fcc Fe (space group Fm-3m, no. 225) by PBE (remark: not the ground state) -> elastic constant C12 147.7 GPa, elastic constant C44 181.3 GPa, maximum local spin moment 1.043 μB, Poisson's ratio (Voigt–Reuss–Hill average) 0.229, polycrystalline longitudinal sound velocity 6.702 km/s, polycrystalline transverse sound velocity 3.973 km/s [lab value: C12 122 GPa (γ (fcc), single crystal, 1428 K, adiabatic, approximate), C44 77 GPa (γ (fcc), single crystal, 1428 K, adiabatic, approximate), ordered moment 0.7 μB (fcc, for Fe, metastable fcc phase); Fe (Im-3m): longitudinal speed of sound 5960 m/s; Fe (cubic): transverse speed of sound 3.23 km/s (0 K); Fe (α, Im-3m): Poisson's ratio 0.28 (293 K)]
fcc Ni, starting from orthorhombic Fmmm by LDA -> elastic constant C12 212.1 GPa, elastic constant C44 156.8 GPa, maximum local spin moment 0.652 μB, E − E_fcc 0.00 meV atom⁻¹, Poisson's ratio (Voigt–Reuss–Hill average) 0.308, polycrystalline longitudinal sound velocity 6.520 km/s [lab value: C12 147.3 GPa (cubic, single crystal, 298 K), C44 125 GPa (single crystal, 300 K), ordered moment 0.6 μB (for Ni, reduced to saturation at 0 K), Poisson's ratio 0.3 (annealed), longitudinal speed of sound 5480 m/s (polycrystal, unmagnetized)]
Co (space group Fm-3m, no. 225) by PBE -> elastic constant C12 165.4 GPa, elastic constant C44 139.9 GPa, maximum local spin moment 1.677 μB [lab value: C12 160 GPa (298 K), C44 92 GPa (298 K); Co (cubic close-packed (fcc), nanocrystalline, Fm-3m): ordered moment 1.8 μB (film, 21.6 nm, for Co, 300 K, SQUID magnetometry)]
Heusler Ni2MnSb (space group Fm-3m, no. 225) by r²SCAN -> elastic constant C12 145.7 GPa, elastic constant C44 78.37 GPa, maximum local spin moment 3.862 μB, Poisson's ratio (Voigt–Reuss–Hill average) 0.408
AgTiCo6C2 (space group P4/mmm) by PBEsol -> elastic constant C12 150.7 GPa, elastic constant C13 155.0 GPa, elastic constant C33 402.6 GPa, elastic constant C44 77.49 GPa